{"formula": "half-Heusler TiNiSi", "case": "under 10 GPa pressure", "xc": "r2SCAN meta-GGA", "theoretical energy gap [eV]": 0.9}
{"formula": "hcp Ag", "sg": "P63/mmc", "xc": "GFN1-xTB (tight binding)", "remark": "without LO-TO splitting", "highest phonon wavenumber at q = 0 (without LO–TO splitting) [cm⁻¹]": 163}
{"formula": "HfNiGe", "sg": "F-43m", "xc": "SCAN", "elastic constant C44 [GPa]": 98.06, "Poisson's ratio (Voigt–Reuss–Hill average)": 0.255, "isotropic aggregate V_P [km/s]": 5.250, "polycrystalline transverse sound velocity [km/s]": 3.012, "Debye temperature from elastic wave velocities [K]": 394.4}
{"formula": "γ-TiCu", "sg": "P4/nmm", "case": "+3% biaxial strain in the (001) plane", "lab value": "unstrained TiCu (P4/nmm): volume = 14.22 Å³/atom (diffraction)", "xc": "r2SCAN meta-GGA", "mean atomic volume [Å³ per atom]": 15}
{"formula": "6H-SiC", "sg": "P63mc", "case": "+2.4% biaxial strain in the (11-20) plane, other dimensions held", "xc": "GFN1-xTB (tight binding)", "energy difference ΔE with respect to the unstrained lattice [meV/atom]": 19.63, "avg. in-plane stress (+ = tension) [GPa]": 11.06}
{"formula": "Ag2CuAl", "sg": "No. 119", "xc": "SevenNet-l3i5 (machine-learned potential)", "lowest optical-branch frequency at the BZ center (negative for an imaginary mode) [cm⁻¹]": 88.24}
{"formula": "cubic rubidium sulphide", "lab value": "volume = 37.31 Å³/atom (diffraction)", "xc": "DFT (PBEsol)", "mean atomic volume [Å³ per atom]": 37}
{"formula": "PbPtSeTe", "sg": "No. 160", "xc": "DFT-LDA", "density of states within about 0.2 eV of the Fermi energy [states/eV per atom]": 0.418, "average band velocity magnitude at E_F [10⁵ m/s]": 7.376}
{"formula": "hexagonal indium(III) nitride", "case": "under 4.5 GPa pressure", "lab value": "InN (P63mc) at ambient pressure: band gap = 0.7 eV (300 K, direct)", "xc": "HSEsol", "theoretical energy gap [eV]": 0.8}
{"formula": "zinc-blende InP", "sg": "F-43m", "lab value": "band gap = 1.35 eV (sphalerite, at Γ)", "xc": "GW (G₀W₀@PBE)", "theoretical energy gap [eV]": 1.2}
{"formula": "ScYAlN3", "sg": "P3m1", "xc": "DFT (PBEsol)", "B_0 [GPa]": 203}
{"formula": "Ge2SiC", "sg": "No. 115", "xc": "DFT (PBEsol)", "elastic constant C33 [GPa]": 204.7, "elastic constant C44 [GPa]": 94.82, "Poisson's ratio (Voigt–Reuss–Hill average)": 0.226, "Vickers hardness (empirical model) [GPa]": 11.26, "isotropic aggregate V_P [km/s]": 6.671, "polycrystalline transverse sound velocity [km/s]": 3.971}